Simulation summary

Q: What does HSE06 hybrid DFT give for K₂CaZrSe₄ (P2/m, monoclinic)?
A: The cell volume per atom is 28.1 Å3/atom.

Task: estimate the PET-OMAD-S (machine-learned potential) result for SrBi2SnO6 (R3) (-1.6% biaxial strain in the (10-10) plane).
Answer: cell volume per atom 15.3 Å3/atom

Task: estimate the r2SCAN+D3(BJ) result for Sb₃AsS₃ (R3̄m, rhombohedral) (+0.75% biaxial strain in the (0001) plane).
Answer: cell volume per atom 25.1 Å3/atom

Task: estimate the r2SCAN meta-GGA result for Ga5N2P2As (Imm2) (+1% uniaxial strain along [010]).
Answer: cell volume per atom 16.7 Å3/atom

Q: What does HSE06 hybrid DFT give for Na₂PbSiSe₄ (I4̄2m, tetragonal)?
A: The cell volume per atom is 27.3 Å3/atom.

Task: estimate the SevenNet-l3i5 (machine-learned potential) result for Y2CuGe6 (Amm2).
Answer: cell volume per atom 19.8 Å3/atom

Task: estimate the r2SCAN meta-GGA result for PbNiC₂O₆ (R3̄m, rhombohedral) (at 5 GPa).
Answer: cell volume per atom 10.9 Å3/atom

Task: estimate the HSE06 hybrid DFT result for K₃Ag₂AuAs₂ (C2/m, monoclinic).
Answer: cell volume per atom 28.4 Å3/atom

Task: estimate the r2SCAN meta-GGA result for V₂MoGe₂ (P4/mbm, tetragonal).
Answer: cell volume per atom 14.4 Å3/atom

Task: estimate the EAM (force field) result for Ti₂PtAl₃ (P6₃/mmc, hexagonal) (remark: doubtful: it relaxed to a cell whose proportions differ from the given one's by over 8%).
Answer: cell volume per atom 16.6 Å3/atom

Q: What does LDA+U give for MgZn3S4 (P3m1)?
A: The cell volume per atom is 19.5 Å3/atom.

Q: What does HSE06 hybrid DFT give for LaTaO₄ (I4₁/a, tetragonal)?
A: The cell volume per atom is 14.1 Å3/atom.
As measured, LaTaO4 (Cmc21) has a volume of 13.70 Å³/atom (diffraction).

Task: estimate the DFT-LDA result for SnS₂ (R3̄m, rhombohedral) (at 1 GPa).
Answer: cell volume per atom 21.2 Å3/atom

Task: estimate the r2SCAN meta-GGA result for SrMn2N3 (Cmcm).
Answer: cell volume per atom 13.8 Å3/atom

Q: What does PET-OMat-S (machine-learned potential) give for HfRh₄In₂Si (P4/mmm, tetragonal)?
A: The cell volume per atom is 16.0 Å3/atom.

Q: What does DFT (PBEsol) give for Fe₃Co₄Pd (Pm, monoclinic) (-0.75% biaxial strain in the (001) plane)?
A: The cell volume per atom is 11.4 Å3/atom.

Task: estimate the DFT (PBEsol) result for RaAgSF (P4/nmm, tetragonal) (-1.5% uniaxial strain along [001]).
Answer: cell volume per atom 21.3 Å3/atom

Task: estimate the DFT (PBEsol) result for CoIn₃ (P4₂/mnm, tetragonal) (+1.5% uniaxial strain along [110]).
Answer: cell volume per atom 20.2 Å3/atom
In the lab, unstrained CoIn3 (P42/mnm) shows a volume of 20.68 Å³/atom (diffraction).

Q: What does HSE06 hybrid DFT give for SrPbSn₂O₆ (P4₂/mcm, tetragonal)?
A: The cell volume per atom is 13.3 Å3/atom.

Task: estimate the TM result for Sc₃O (P6₃/mcm, hexagonal).
Answer: cell volume per atom 18.2 Å3/atom

Task: estimate the PET-OMat-S (machine-learned potential) result for Sn₂C₉Si₅ (R3m, rhombohedral).
Answer: cell volume per atom 11.6 Å3/atom

Task: estimate the SevenNet-l3i5 (machine-learned potential) result for Sc₃SnC₂ (P6₃/mmc, hexagonal).
Answer: cell volume per atom 16.7 Å3/atom

Q: What does BEEF-vdW give for NbRuFeIn (F-43m)?
A: The cell volume per atom is 15.5 Å3/atom.

Task: estimate the r2SCAN+D3(BJ) result for C4H4Cl2HgN2O (P21/c) (at 3 GPa).
Answer: cell volume per atom 11.5 Å3/atom
Experiment gives C4H4Cl2HgN2O (P21/c) at ambient pressure a volume of 13.60 Å³/atom (295 K, diffraction).